DFT results

Q: What does GW (G₀W₀@r2SCAN) give for Sr2Sc2O5 [C2/m] (at p = 5 GPa)?
A: The calculated min. direct gap is 5.400 eV.

Q: What does DD-r2SCANH give for iodyl fluoride [Cc] (+1% (010) biaxial strain)?
A: The calculated min. direct gap is 4.560 eV.

Q: What does HISS+SOC give for Mg3AlGaSe6 [R3m] (+3% uniaxial strain along [1-100], other dimensions held)?
A: The calculated min. direct gap is 0.590 eV.

Q: What does revPBE0 give for NaYSeTe [R3m]?
A: The calculated min. direct gap is 3.836 eV.

Task: estimate the DFT-PBEsol result for BaSiP2O8 [C2/m].
Answer: calculated min. direct gap 5.585 eV

Q: What does DFT-HSE06 give for CdMg4S4Se [I-4m2] (-1.5% biaxial strain in the (110) plane)?
A: The calculated min. direct gap is 3.606 eV.

Q: What does DSH give for aluminum monosulfide [Pnnm]?
A: The calculated min. direct gap is 3.163 eV.

Task: estimate the SOGGA11-X result for SrAgO2 [C2/m] (+1.2% uniaxial strain along [001]).
Answer: calculated min. direct gap 3.430 eV

Q: What does DD-RSH-CAM give for rock salt zinc oxide (+1.5% (110) biaxial strain)?
A: The calculated min. direct gap is 4.342 eV.
When unstrained ZnO (wurtzite, P63mc) is measured, the band gap is 3.37 eV (bulk).

Q: What does DFT-HSE06 give for delafossite CuAlO2 [R-3m] (+1.6% uniaxial strain along [11-20])?
A: The calculated min. direct gap is 4.008 eV.

Task: estimate the DFT-HSE06 result for Sc6InN7 [R-3].
Answer: calculated min. direct gap 2.579 eV

Task: estimate the r2SCAN+SOC result for BeCdGe2P4 [I-4].
Answer: calculated min. direct gap 1.499 eV

Task: estimate the DFT-HSE06 result for ordered Sn0.4Si0.6 [R3m].
Answer: calculated min. direct gap 0.330 eV

Q: What does r2SCAN+D3(BJ)-ATM give for Sn3GeS2Se6 [P3m1] (+1.2% uniaxial strain along [1-100])?
A: The calculated min. direct gap is 0.676 eV.

Q: What does DFT-HSE06 give for CaTi2Se5 [C2] (remark: doubtful)?
A: The calculated min. direct gap is 1.064 eV.

Q: What does evGW0@PBEsol give for ordered Rb0.5Na0.5ZnSb [P-3m1]?
A: The calculated min. direct gap is 1.207 eV.

Task: estimate the HISS result for Pb6SnSe7 [R-3m].
Answer: calculated min. direct gap 0.714 eV

Q: What does DFT-HSE06 give for ordered Sn0.25Si0.75 [R3m] (+0.8% (0001) biaxial strain)?
A: The calculated min. direct gap is 0.882 eV.

Task: estimate the evGW@r2SCAN result for GaAl2Sb3 [I-4m2] (at p = 1 GPa) (remark: doubtful: the pseudopotential, basis or grid may have caused an error).
Answer: calculated min. direct gap 1.563 eV

Q: What does GW (G₀W₀@HSE06) give for CsCl-type calcium telluride (at p = 1.5 GPa)?
A: The calculated min. direct gap is 0.842 eV.

Q: What does WC give for Ca2RuH6 [Fm-3m] (constrained to the Sr2RuH6 lattice)?
A: The calculated min. direct gap is 2.214 eV.

Task: estimate the r2SCAN+rVV10 result for tin monosulfide [Cmc2_1] (biaxially strained by -4.5% in the (001) plane, cell otherwise fixed).
Answer: calculated min. direct gap 1.183 eV
In the lab, unstrained SnS (orthorhombic layered, Pnma) shows a smallest direct gap of 1.33 eV (single crystal, 300 K, spectroscopic ellipsometry).

Q: What does DFT-HSE06 give for Ga3AlN3P [R3m] (-1% (0001) biaxial strain)?
A: The calculated min. direct gap is 0.903 eV.

Task: estimate the DFT-r2SCAN result for KLiWO4 [I-4].
Answer: calculated min. direct gap 5.676 eV

Q: What does DFT-HSE06 give for In3B2AsSb4 [R3m] (remark: doubtful)?
A: The calculated min. direct gap is 0.411 eV.

Task: estimate the DD-r2SCANH result for HgAg2SiS4 [I-42m].
Answer: calculated min. direct gap 1.700 eV

Task: estimate the DFT-HSE06 result for ordered InAs0.4P0.6 [R3m].
Answer: calculated min. direct gap 0.816 eV
When InAs0.4P0.6 (alloy, F-43m) is measured, the band gap is 0.93 eV (film, 4 K, photoluminescence).

Task: estimate the revPBE0 result for MgZn2In2Se6 [P1] (+1% biaxial strain in the (100) plane).
Answer: calculated min. direct gap 2.663 eV

Task: estimate the DFT-HSE06 result for ordered Sn0.2Si0.3Ge0.5 [R3m] (+1.5% shear, axes [0001] and [1-100]).
Answer: calculated min. direct gap 0.379 eV, total energy per atom referenced to zero strain 0.774 meV/atom and shear stress 0.678 GPa

Task: estimate the GW (G₀W₀@r2SCAN) result for cooperite (platinum(II) sulfide).
Answer: calculated min. direct gap 1.518 eV
Experiment gives it an optical gap of 1.4 eV (at an unstated temperature, by diffuse reflectance).

Q: What does optB86b-vdW give for Sn4PbGeS2Te4 [Cm]?
A: The calculated min. direct gap is 0.267 eV.

Q: What does WC give for zinc blende gallium arsenide [F-43m] (+0.75% shear, axes [110] and [001])?
A: The calculated min. direct gap is 0.374 eV.
When unstrained GaAs (zincblende, F-43m) is measured, the band gap is 1.4 eV.